Simulation summary

With MACE-MPA-0+D3(BJ) (machine-learned potential), we obtain for the scandium gallium oxide ScGaO₃ (R-3c, rhombohedral) (remark: doubtful: the cell is unstable against strain in DFT) an elastic stiffness coefficient c11 of 150.5 GPa, an elastic stiffness coefficient c12 of 385.7 GPa, an elastic stiffness coefficient c13 of 98.37 GPa, an elastic stiffness coefficient c33 of 234.6 GPa and an elastic stiffness coefficient c44 of 57.69 GPa.

Experiment gives LaBi2O4I (P4/mmm) a volume of 19.32 Å³/atom (diffraction). Calculations on LaBi₂O₄I (P4/mmm, tetragonal) with DFT-PBEsol yield an atomic volume of 19.1 Å^3/atom.

With r2SCAN+rVV10, we obtain for the Cd-Pd-Cu compound CdPd₂Cu (Fm-3m, cubic) an E_form of -0.29 eV atom⁻¹.

With DFT-PBEsol, we obtain for CsHgBiBr₃Cl₃ (P1, triclinic) (remark: doubtful: it relaxed to a cell whose proportions differ from the given one's by over 8%) a lowest zone-centre optic mode frequency (negative when imaginary) of 19.54 cm⁻¹, an average electronic part of the relative permittivity of 3.433 and a n∞ (orientational average) of 1.853.

Calculations on the Ta-Rh-Cu compound TaRhCu₂ (I-4m2, tetragonal) with DFT-HSE06 yield a mean density of states in a window of roughly ±0.2 eV centred on EF of 0.449 states/eV per atom and a mean Fermi speed of 2.300 10⁵ m/s.

Calculations on HfSi (hafnium monosilicide) (Fm-3m, cubic) with DFT-r2SCAN (remark: without LO-TO splitting) yield a highest phonon wavenumber at q = 0 (without LO–TO splitting) of 342 cm⁻¹.

With DFT-r2SCAN, we obtain for the sodium mercury fluoride Na₃HgF₆ (R3, rhombohedral) an atomic volume of 14.3 Å^3/atom.

Calculations on the Y-Ru-Zn compound Y₃Ru₂Zn (P4/mmm, tetragonal) with PET-OMat-S (machine-learned potential) yield an E_form of -0.36 eV atom⁻¹.

Calculations on LaGaF6 (R-3) (on the lattice of LaRhF6) with DFT-r2SCAN (remark: doubtful: it relaxed to a cell whose proportions differ from the given one's by over 8%; without LO-TO splitting) yield a highest phonon wavenumber at q = 0 (without LO–TO splitting) of 581 cm⁻¹.

Calculations on BaAg2SnS2Se2 (C2) (-1% biaxial strain in the (001) plane) with DFT-PBEsol yield an energy relative to the unstrained structure of 0.800 meV/atom and an average in-plane stress (tensile positive) of -0.504 GPa.

With r2SCAN+SOC, we obtain for Zr₄AlC₂As (P-6m2, hexagonal) an atomic volume of 17.0 Å^3/atom.

Calculations on the Pd-Au-In compound Pd₄AuIn (P-1, triclinic) with DFT-PBEsol yield an atomic volume of 15.7 Å^3/atom.

With PET-OMat-S (machine-learned potential), we obtain for Zr₂Ti₂Pd₃PtSi₄ (Fmm2, orthorhombic) an atomic volume of 17.9 Å^3/atom.

Calculations on TaAsO₅ (P4/n, tetragonal) with r2SCAN+D3(BJ)-ATM yield an atomic volume of 12.3 Å^3/atom.

With r2SCAN+D3(BJ), we obtain for InGa₅NPSb₄ (Pmm2, orthorhombic) a mean density of states in a window of roughly ±0.4 eV centred on EF of 0.055 states/eV per atom.

With BEEF-vdW, we obtain for TlBiSe₂ (thallium bismuth diselenide) (R3m, rhombohedral) a lowest zone-centre optic mode frequency (negative when imaginary) of 36.61 cm⁻¹.